Calculated properties

Measurements on NbS2 (phase not stated) find a bulk modulus of 57 GPa. GFN1-xTB (tight binding) predicts that NbS2 (P-3m1, no. 164) has a bulk modulus B of 79 GPa. MACE-MPA-0 (machine-learned potential) predicts that PbSSeSn (R3m, no. 160) has a bulk modulus B of 45 GPa. SevenNet-l3i5 (machine-learned potential) gives Co4MoTa (F-43m, no. 216) a bulk modulus B of 226 GPa. Experimentally, O2Si (P42/mnm) has a bulk modulus of 288 GPa (stishovite, isothermal, static compression). PET-MAD-S 1.6 (machine-learned potential) gives rutile-type O2Si a bulk modulus B of 289 GPa. Experiment gives InN (wurtzite, P63mc) a bulk modulus of 139 GPa (from measured elastic constants). GFN1-xTB (tight binding) predicts that zincblende InN has a bulk modulus B of 77 GPa. When HgTe (F-43m) is measured, the bulk modulus is 42.2 GPa (quoted from Landolt-Börnstein). PET-MAD-S 1.6 (machine-learned potential) gives coloradoite (HgTe) a bulk modulus B of 38 GPa. Measurements on W (Im-3m) find a bulk modulus of 323 GPa (bcc). PBE gives W (Im-3m) a bulk modulus B of 305 GPa. PET-OMAD-S+D3(BJ) (machine-learned potential) predicts that Mg3SeTe2 (P3m1, no. 156) has a bulk modulus B of 41 GPa.